cubic LaFe₄Cu₃O₁₂ (Im-3, no. 204); HSE12s (remark: doubtful); maximum site-projected spin moment 4.065 μB [experiment: ordered moment = 4 μB (for Fe, 50 K, neutron powder diffraction)]
monoclinic ordered CoSn₀.₅Ge₀.₅(001) surface (P2₁/c, no. 14), 10.7 Å thin film; HISS; mean density of states in a window of roughly ±0.2 eV centred on E_F 0.228 states/eV per atom; DOS spin polarization near E_F 30.56 %; maximum site-projected spin moment 1.899 μB
tetragonal Ti₅CN₄(110) surface (I4/mmm, no. 139), 4.2 Å thin film; PET-MAD-S 1.6 (machine-learned potential); surface energy per unit area 1.67 J/m²
monoclinic ScZrFeGe₂ (C2/m, no. 12); r²SCAN; average distance between Ge and its 3 nearest neighbours 2.451 angstrom
cubic PuRu(110) surface (Pm-3m, no. 221), 7.0 Å thin film; r²SCAN (remark: doubtful); net magnetic moment μ 2.17 μB per atom
trigonal Au₃In₄Bi₃ (P3m1, no. 156); HSE12; calculated E_gap 0.00 eV
tetragonal Fe₂AlGe (P4/mmm, no. 123), neutral Al on the Ge site, 32 atoms/cell; LDA (remark: doubtful); total spin moment m_s of the cell 2.739 μB
tetragonal MgZrNi₂Bi₂ (I-42d, no. 122); r²SCAN (remark: doubtful: the gap is so narrow that the bands may be inverted); effective mass of electrons 0.48 m0